DFT (PBE) run on CsCl-type RuGa finished: E_f = -0.26 eV atom⁻¹; vs expt.: formation enthalpy = -70.8 kJ/mol (give or take 0.024, by direct synthesis calorimetry)
optB86b-vdW run on tetragonal KO2 in I4/mmm finished: E_f = -1.03 eV atom⁻¹; vs expt.: formation enthalpy = -279.7 kJ/mol
DFT (PBEsol) run on InI in Cmcm finished: E_f = -0.43 eV atom⁻¹; vs expt.: formation enthalpy = -116.3 kJ/mol (298 K)
rev-vdW-DF2 run on Cs₂HgSn₃Se₈ in P2₁2₁2₁ finished: E_f = -0.59 eV atom⁻¹
DFT (LDA) run on CsGdHgSe₃ in Cmcm finished: E_f = -1.28 eV atom⁻¹
PBE+D3 run on Na₂CdSnS₄ in C2 finished: E_f = -0.81 eV atom⁻¹
PET-OMATPES (a learned potential that was trained on r2SCAN), at its own relaxed structure and not DFT's run on LuPd3 in Pm-3m finished: E_f = -0.96 eV atom⁻¹
HSE06+D3 run on C11b MoSi₂ finished: E_f = -0.71 eV atom⁻¹; vs expt.: formation enthalpy = -131.9 kJ/mol, or -0.4557 eV/atom (tetragonal)
HSEsol run on PdPb2 in I4/mcm finished: E_f = -0.30 eV atom⁻¹
rVV10 run on GdAlO₃ perovskite in Pnma finished: E_f = -3.49 eV atom⁻¹; vs expt.: formation enthalpy = -1785 kJ/mol (perovskite, 298 K)
BLYP run on Tl₃VS₄ in I-43m finished: E_f = -0.74 eV atom⁻¹
revPBE+D3 run on Mg₃(BO₃)₂ in Pnnm finished: E_f = -2.64 eV atom⁻¹
r2SCAN+rVV10 run on natrotantite (Na₂Ta₄O₁₁) finished: E_f = -3.03 eV atom⁻¹
r2SCAN-L run on AlB2-type NbB₂ finished: E_f = -0.70 eV atom⁻¹; vs expt.: formation enthalpy = -247 kJ/mol (298 K, oxygen bomb calorimetry)
RPBE run on Lu₅Ge₃ in P6₃/mcm finished: E_f = -0.74 eV atom⁻¹; vs expt.: formation enthalpy = -745 kJ/mol (give or take 0.023, at 298 K)
vdW-DF3-opt2 run on Cs₂ZnGe₃Te₈ in P2₁2₁2₁ finished: E_f = -0.39 eV atom⁻¹
r2SCAN+D4 run on 211 MAX phase Cr₂AlC finished: E_f = -0.15 eV atom⁻¹
DFT (r2SCAN) run on LiF in Fm-3m finished: E_f = -3.17 eV atom⁻¹; vs expt.: formation enthalpy = -147.45 kcal/mol, or -3.197 eV/atom (single crystal, 298.15 K)
revTPSS run on rhombohedral CsGeCl₃ in R3m finished: E_f = -1.39 eV atom⁻¹
DFT (r2SCAN) run on D022 VAl3 in I4/mmm finished: E_f = -0.34 eV atom⁻¹; vs expt.: formation enthalpy = -111 kJ/mol (at 298 K, by calorimetry)
DFT (PBE) run on CuSe₃Br in Pmna finished: E_f = -0.15 eV atom⁻¹
rVV10 run on skutterudite RhAs₃ finished: E_f = -0.36 eV atom⁻¹
hybrid DFT (HSE06) run on orthoferrite YbFeO₃ in Pnma finished: E_f = -2.58 eV atom⁻¹
HSE06+D3 run on cotunnite-type BaH₂ finished: E_f = -0.66 eV atom⁻¹; vs expt.: formation enthalpy = -178.7 kJ/mol, or -0.6174 eV/atom (298 K, standard enthalpy quoted from the National Bureau of Standards tables)